Calculated properties

[r²SCAN+U] KFe3Nb4O12 [Im-3] (remark: the magnetic order is undecided): maximum on-site magnetic moment = 3.43 Bohr magnetons, magnetization = 0.00 T, absolute spin polarisation at the Fermi level = 0.0 %, energy gain of the FM state over the most stable alternative spin configuration = -1 meV per magnetic atom
[r2SCAN meta-GGA] trigonal CaOs2O6 (calcium osmium oxide) [No. 162]: maximum on-site magnetic moment = 1.22 Bohr magnetons, magnetization = 0.00 T
[r2SCAN meta-GGA] FeS [P63mc]: maximum on-site magnetic moment = 3.27 Bohr magnetons, magnetization = 0.00 T [measured: FeS (P-62c): ordered moment 3.21 μB (for Fe)]
[r2SCAN meta-GGA] K2MnTiSe4 [I-4]: maximum on-site magnetic moment = 4.24 Bohr magnetons, magnetization = 0.00 T, energy gain of the FM state over the most stable alternative spin configuration = -4 meV per magnetic atom
[r²SCAN+rVV10] monoclinic U2O3Cl4 [No. 12]: maximum on-site magnetic moment = 0.89 Bohr magnetons, magnetization = 0.00 T, energy gain of the FM state over the most stable alternative spin configuration = -12 meV per magnetic atom
[DFT (PBE)] calcite-type vanadium(III) borate [No. 167]: maximum on-site magnetic moment = 1.59 Bohr magnetons, magnetization = 0.51 T, absolute spin polarisation at the Fermi level = 100 %, energy gain of the FM state over the most stable alternative spin configuration = 37 meV per magnetic atom [measured: saturation moment per atom 0.362 μB (single crystal, static magnetisation)]
[r²SCAN+rVV10] MnIrAs [P-62m]: maximum on-site magnetic moment = 3.97 Bohr magnetons, magnetization = 0.00 T, absolute spin polarisation at the Fermi level = 0.0 %, energy gain of the FM state over the most stable alternative spin configuration = -45.7 meV per magnetic atom
[r2SCAN meta-GGA] orthorhombic NaCo2O4 (sodium cobalt oxide) [No. 59] (remark: the magnetic order is undecided): maximum on-site magnetic moment = 0.39 Bohr magnetons, magnetization = 0.00 T, absolute spin polarisation at the Fermi level = 0.0 %, energy gain of the FM state over the most stable alternative spin configuration = -1 meV per magnetic atom [measured: Na0.5CoO2 (alloy, Pmmn): ordered moment 0.34 μB (for Co, Co1 site (larger moment), low temperature, neutron diffraction)]
[DFT (PBE)] orthorhombic ZrFeSb (zirconium iron antimonide) [No. 62]: maximum on-site magnetic moment = 1.50 Bohr magnetons, magnetization = 0.00 T, absolute spin polarisation at the Fermi level = 0.0 %, energy gain of the FM state over the most stable alternative spin configuration = -40 meV per magnetic atom
[r²SCAN+U] monoclinic Cs2CrF4 (cesium chromium fluoride) [No. 12]: maximum on-site magnetic moment = 2.95 Bohr magnetons, magnetization = 0.00 T, energy gain of the FM state over the most stable alternative spin configuration = -1 meV per magnetic atom
[DFT (PBE)] Sr2CrRuO6 [R-3]: maximum on-site magnetic moment = 1.86 Bohr magnetons, magnetization = 0.00 T
[r²SCAN+U] orthorhombic lutetium manganite [No. 62]: maximum on-site magnetic moment = 3.34 Bohr magnetons, magnetization = 0.85 T, energy gain of the FM state over the most stable alternative spin configuration = 2 meV per magnetic atom [measured: ordered moment 3.37 μB (for Mn, 8 K, neutron powder diffraction)]
[DFT (PBE)] rhombohedral potassium nonachlorodimolybdate(III) [No. 146]: maximum on-site magnetic moment = 1.29 Bohr magnetons, magnetization = 0.00 T, energy gain of the FM state over the most stable alternative spin configuration = -141 meV per magnetic atom
[r²SCAN+U] Co4InO8 [F-43m] (remark: the magnetic order is undecided): maximum on-site magnetic moment = 1.25 Bohr magnetons, magnetization = 0.09 T, energy gain of the FM state over the most stable alternative spin configuration = 0.0 meV per magnetic atom
[r2SCAN meta-GGA] orthorhombic LaMnC2 (lanthanum manganese carbide) [No. 26]: maximum on-site magnetic moment = 2.67 Bohr magnetons, magnetization = 0.47 T, absolute spin polarisation at the Fermi level = 18 %, energy gain of the FM state over the most stable alternative spin configuration = 54 meV per magnetic atom
[r2SCAN meta-GGA] monoclinic NaNi3ScO5 (sodium nickel scandium oxide) [No. 10]: maximum on-site magnetic moment = 1.61 Bohr magnetons, magnetization = 0.00 T, energy gain of the FM state over the most stable alternative spin configuration = -98 meV per magnetic atom